{"compound": "Al2AsP", "space_group": "P-4m2", "system": "-1% uniaxial strain along [110]", "method": "PBE+D3(BJ)", "mean electronic relative permittivity": 8.822}
{"compound": "Ge5SiN8", "space_group": "R-3m, no. 166", "method": "DFT-PBE", "hole mass (harmonic mean over directions) [m_e]": 0.775}
{"compound": "Mg3Zn5O8", "space_group": "P3m1", "system": "+3% shear strain between [11-20] and [0001]", "method": "DFT-PBEsol", "mean distance to the nearest neighbour [Å]": 1.969, "shortest distance from O to its first shell of neighbours [Å]": 1.960, "longest distance from O to its first shell of neighbours [Å]": 1.990}
{"compound": "alpha-cristobalite SiO2", "space_group": "P41212", "system": "+2.4% biaxial strain in the (001) plane, other dimensions held", "method": "non-SCC DFTB (tight binding)", "energy relative to the unstrained cell [meV/atom]": 3.522, "mean in-plane stress, positive in tension [GPa]": 1.692}
{"compound": "WMoN2", "space_group": "C2/m, no. 12", "system": "uniaxial [010] strain of +0.8%", "method": "DFT-PBEsol", "density of states within about 0.4 eV of the Fermi level [states/eV per atom]": 0.442, "energy relative to the unstrained cell [meV/atom]": 0.994, "uniaxial stress, positive in tension [GPa]": 4.207}
{"compound": "Cd4SSe2Te", "space_group": "P3m1", "method": "LAK", "remark": "doubtful: it includes the strain energy of another functional's geometry", "formation energy [eV per atom]": -0.75}
{"compound": "Sr2TiBiO6", "space_group": "Fm-3m, no. 225", "method": "RPBE", "remark": "doubtful: it includes the strain energy of another functional's geometry", "formation energy [eV per atom]": -2.25}
{"compound": "rutile TiO2", "space_group": "P42/mnm", "system": "+4.5% uniaxial strain along [110]", "method": "GFN1-xTB (tight binding)", "calculated smallest direct gap [eV]": 1.516, "measured": "unstrained TiO2 (rutile, P42/mnm): smallest direct gap = 3.2 eV"}
{"compound": "Pr2S2Te", "space_group": "I4/mmm, no. 139", "system": "pressure: 2 GPa", "method": "DFT-PBEsol", "density of states within about 0.2 eV of the Fermi level [states/eV per atom]": 3.162, "spin polarisation near the Fermi level [%]": 100, "largest spin moment on one atom [μB]": 1.926}
{"compound": "layered Li2MnO3", "system": "uniaxial [010] strain of -0.8%", "method": "CHGNet 0.3.0 (machine-learned potential)", "volume [Å³ per atom]": 8.6, "measured": "unstrained Li2MnO3 (C2/m): volume = 8.24 Å³/atom (diffraction)"}
{"compound": "21R-SiC", "space_group": "R3m, no. 160", "system": "+0.5% biaxial strain parallel to (11-20)", "method": "EDIP (force field)", "energy relative to the unstrained cell [meV/atom]": 0.792, "mean in-plane stress, positive in tension [GPa]": 2.437}
{"compound": "In2AlAs2Sb", "space_group": "P3m1, no. 156", "system": "pressure: 2 GPa", "method": "DFT-r2SCAN", "volume [Å³ per atom]": 27.8}